At the LDA level, CdSe (P6$_{3}$/mmc) shows a volume of 25.7 Å³/atom. When CdSe (P63mc) is measured, the volume is 28.05 Å³/atom (diffraction).
At the PBE level, Lu2CoZn4Pb4 (Pmm2) shows a volume of 21.9 Å³/atom.
At the PBE level, Zr$_{3}$Hf$_{2}$SiCN$_{3}$ (Imm2) (remark: doubtful: it includes the strain energy of another functional's geometry) shows an energy of formation of -1.18 eV/atom.
At the PBEsol level, rh-In$_{2}$O$_{3}$ shows an energy of formation of -1.66 eV/atom. Experiment gives it a formation enthalpy of -925.92 kJ/mol (α, 298 K).